Simulation summary

SnSiC2 (space group P6_3mc), -1.6% equibiaxial strain in (0001) | DFT (PBE) (remark: without LO-TO splitting) | highest zone-center phonon 871 cm⁻¹
Sr5Sb3O12 (space group P-1) | MACE-MPA-0 (machine-learned potential) (remark: without LO-TO splitting) | highest zone-center phonon 710 cm⁻¹
α-WSi2 | AM05 (remark: without LO-TO splitting) | highest zone-center phonon 457 cm⁻¹; vs observed: WSi2 (I4/mmm): highest zone-centre phonon 450 cm⁻¹ (film, Raman scattering)
LuRh3B2 (space group P6/mmm) | DFT (PBEsol) (remark: without LO-TO splitting) | highest zone-center phonon 626 cm⁻¹